Crystal	Symmetry	Functional	Volume [Å³ per atom]	experimental value
Zn4Ni5Te3O18	C2/c	r²SCAN+U	10.9	-
Mg6Cu16Si7-type Zr6Ni16Ge7	-	r2SCAN	13.3	-
Sr2CuO3	Immm	r²SCAN+U	14.5	volume 14.54 Å³/atom (diffraction)
HfRuGa	No. 189	r2SCAN	16.1	-
AuZn3	No. 194	r2SCAN	14.8	AuZn3 (Pm-3n): volume 15.43 Å³/atom (diffraction)
Bi2O2S	No. 58	r2SCAN	18.1	-
GeSb4Se8	No. 216	r²SCAN+rVV10	29.3	-
ScNb(PO4)2(SO4)	No. 9	r²SCANh	14.5	-